Calculated properties

formula; symmetry; system; functional; remark; theoretical band gap [eV]; measured
trigonal Hf₂S₅SnTe; #156; under biaxial strain of +4.5% in the (0001) plane; LDA; -; 0.00; -
monoclinic NpSi₂; #15; under biaxial strain of +3% in the (001) plane; r2SCAN; -; 0.00; -
HfTi2PdNi3Sb4; Pm; -; r2SCAN; -; 0.00; -
orthorhombic Li₃Pd₂PtSc₃Si₃; #44; -; r2SCAN; -; 0.89; -
rhombohedral Ir₃Ni₂; #166; -; PBEsol; -; 0.00; -
PbNb6S16; Amm2; at 1 GPa; HSE06; -; 0.00; -
tetragonal MnPSr; #129; at p = 4.5 GPa; PBEsol+DMFT; -; 0.00; -
Ba2PbTe3; P-3m1; +2% biaxial strain in the (0001) plane, other dimensions held; PBE0-1/3; -; 3.23; -
Hf4TiSe8Te2; P3m1; -; SCAN; -; 0.00; -
Mn5HgS4Se2; P3m1; -; PBEsol+DMFT; -; 1.15; -
orthorhombic SeTe₃Y₈; #38; -; HSE06; -; 0.00; -
trigonal BiGa₂O₆Sc; #147; -; vdW-DF2; -; 2.41; -
tetragonal PdRuSi; #129; at the lattice parameters of CoPdSi; HSE06; -; 0.00; -
CeCu2Si2; I4/mmm; -; HSE06; -; 0.00; band gap 0 eV (a metal, no gap)
Sb4AlP5; I-4m2; on the lattice of In4AlP5; HSE06; -; 0.00; -
rhombohedral CuGaO₆Si₂; #146; at p = 10 GPa; LDA; -; 0.85; -
monoclinic LaNbO₆Sr₂; #12; -; r2SCAN; -; 3.66; -
anticotunnite Li₂O; -; at p = 12 GPa; HSE06; -; 8.77; Li2O (Fm-3m) at ambient pressure: optical gap 6.6 eV (optical absorption)
In4Te2SeS; R3m; +0.75% biaxial strain in the (0001) plane; HSE06+D3; -; 0.87; -
monoclinic Pt₅Ta; #12; -; PBEsol; -; 0.00; -
monoclinic Na₂Se₅; #12; +1.5% shear deformation between [001] and [010]; GW (G0W0 from HSE06); -; 1.47; -
orthorhombic BiLi₉Sb₂; #71; +1.5% (001) biaxial strain, out-of-plane dimension fixed; HSE06; doubtful: the step to a band edge, which was taken from another method's bands, may not hold here; 1.00; -
monoclinic Pt₆SnSr₂; #12; at the lattice parameters of Sr₂Ni₆Sn; r2SCAN; -; 0.00; -
monoclinic O₈S₂Zr; #12; -; rev-vdW-DF2; -; 3.28; -
orthorhombic GeSi₇Sn₆; #44; at p = 8 GPa; GAM; -; 0.00; -
triclinic CuSe₆Y₃; #2; -; HSE06; doubtful; 0.27; -
YbPdAs; P-62m; at 6 GPa; LDA (VWN); -; 0.00; -
tetragonal Al₂CoNi; #123; -; WC; -; 0.00; -
cubic NaO₃Ta; #221; at the lattice parameters of NaUO₃; HSE06; -; 3.01; NaO3Ta (perovskite): band gap 4.0 eV (undoped photocatalyst)
trigonal Al₃B₂GaN₆; #156; -; rSCAN; -; 4.11; -
hexagonal Pd₂Sc₃Sn₄; #174; -; HSE06; -; 0.00; -
rhombohedral Lu₆O₁₂Ta; #148; -; optPBE-vdW; -; 0.00; -